compound & space group & case & method & remark & result & experimental value \\
\hline
La$_{2}$C$_{3}$ & I$\bar{4}$3d, no. 220 & -0.5% uniaxial strain along [111] & DFT-PBE & doubtful: the cells may differ in a second way, such as a distortion that only some of them made, so their differences needn't come from the stated change & D(E) averaged from about 0.4 eV below to about 0.4 eV above E$_{F}$ 0.612 states/eV per atom; strain energy -1.430 meV per atom; axial stress under uniaxial loading (tensile positive) 0.178 GPa & - \\
MnGa2S4 & I-4 & spins alternating (101) planes & DFT-PBEsol & - & maximum site-projected spin moment 4.012 Bohr magnetons; energy difference ΔE with respect to the ferromagnetically initialised state -23.58 meV per Mn atom & - \\
Al$_{2}$SbP & R3m, no. 160 & Pm order with 50% unlike pairs & MACE-MPA-0 (machine-learned potential) & - & ΔE vs. R3m order 0.000 meV per atom & - \\
Cd$_{2}$Ni$_{3}$Co$_{3}$N$_{2}$ & P$\bar{4}$m2, no. 115 & - & DFT-PBEsol & - & theoretical density 9.214 g/cm3; average nearest-neighbor distance 2.050 angstrom; unit cell dimension a 3.789 angstrom; cell parameter along the c axis 7.605 angstrom & - \\
SnSi$_{4}$C$_{5}$ & I$\bar{4}$m2, no. 119 & - & DFT (r2SCAN) & doubtful & orientationally averaged effective hole mass (harmonic average) 0.508 m0 & - \\
RuZrC & P$\bar{6}$2m, no. 189 & -1.2% biaxial strain in the (11-20) plane & DFT-PBE & - & strain perpendicular to the (11$\bar{2}$0) plane 1.035 % & - \\
SrCaZrTiO6 & I-4 & - & hybrid DFT (HSE06) & - & computed E$_{g}$ 4.6 eV & - \\
Cd4S3Te & P3m1 & - & DFT-PBEsol & - & ΔH$_{f}$ -0.5 eV atom⁻¹ & - \\
WHfO$_{5}$ & I4mm, no. 107 & at 3 GPa & DFT-PBE & - & V/N 19 Å³ per atom & - \\
Ru$_{3}$NbZr$_{2}$Si$_{3}$ & Amm2, no. 38 & - & MS2 & - & D(E) averaged from about 0.2 eV below to about 0.2 eV above E$_{F}$ 0.581 states/eV per atom & - \\
ReVSTe$_{3}$ & P3m1, no. 156 & - & PBE+D3(BJ) & - & D(E) averaged from about 0.2 eV below to about 0.2 eV above E$_{F}$ 0.835 states/eV per atom & - \\
Si3GeO8 & C2 & +1.12% shear strain between [010] and [001] & WC & - & orientationally averaged effective hole mass (harmonic average) 2.359 m0 & - \\
ReTe2 & P-3m1 & - & LDA (VWN) & - & D(E) averaged from about 0.2 eV below to about 0.2 eV above E$_{F}$ 0.885 states/eV per atom; average v$_{F}$ 2.701 10⁵ m/s; degree of spin polarisation around E$_{F}$ 38.93 %; maximum site-projected spin moment 0.749 Bohr magnetons & - \\
InBiSe$_{3}$ & - & 2D sheet, +3.6% uniaxial strain in its plane, at right angles to a shortest lattice vector & DFT-PBE & - & electron affinity (EA) 5.0 eV & - \\
Al$_{2}$FeLa$_{3}$O$_{9}$ & P4/mmm, no. 123 & - & MACE-MPA-0 (machine-learned potential) & - & V/N 11 Å³ per atom & - \\
MgZnNI & R3m & - & DFT-PBE & - & unit cell dimension a 3.520 angstrom; cell parameter along the c axis 19.67 angstrom; theoretical density 5.445 g/cm3; average nearest-neighbor distance 2.409 angstrom & - \\
LiAgGa2O4 & P3m1 & -1.2% uniaxial strain along [0001] & DFT-PBEsol & - & unit cell dimension a 3.137 angstrom; cell parameter along the c axis 22.39 angstrom; theoretical density 5.539 g/cm3; average nearest-neighbor distance 1.885 angstrom; shortest Li nearest-neighbour distance 1.899 angstrom; first-shell Li bond distance (max.) 2.012 angstrom & - \\
Ga$_{5}$BN$_{4}$Sb$_{2}$ & P3m1, no. 156 & - & DFT (r2SCAN) & - & computed E$_{g}$ 0.0 eV & - \\
ZrS$_{2}$ & P$\bar{3}$m1, no. 164 & - & DFT (LDA) & - & V/N 21 Å³ per atom & - \\
CsCl-type AlNi & - & - & DFT (LDA) & - & D(E) averaged from about 0.2 eV below to about 0.2 eV above E$_{F}$ 0.395 states/eV per atom; shear modulus (VRH average) 82.19 GPa; Hill-averaged Young's modulus 214.1 GPa; single-crystal elastic constant C11 233.2 GPa; single-crystal elastic constant C12 154.9 GPa; single-crystal elastic constant C44 134.3 GPa & shear modulus 71.5 GPa (B2, 298 K), Young's modulus 206 GPa (B2), C11 211.5 GPa (single crystal), C12 143 GPa (B2, single crystal, 298 K), C44 116.8 GPa (single crystal) \\
SnGeO$_{4}$ & Pmmm, no. 47 & - & rigid-ion Morse (force field) & - & V/N 11 Å³ per atom & - \\
GeSiO4 & P21212 & - & DFT-PBEsol & - & ΔH$_{f}$ -2.2 eV atom⁻¹ & - \\
Ni$_{3}$PtSi$_{4}$ & Pmc2$_{1}$, no. 26 & +3% biaxial strain in the (001) plane & DFT-PBE & - & D(E) averaged from about 0.4 eV below to about 0.4 eV above E$_{F}$ 0.347 states/eV per atom; avg. in-plane stress (+ = tension) 5.575 GPa & - \\
monoclinic HfO$_{2}$ & - & - & SevenNet-l3i5+D3(BJ) (machine-learned potential) & - & θ$_{D}$^el 450.0 K & Debye temperature 484 K (polycrystal, from elastic constants, from sonic-resonance elastic moduli) \\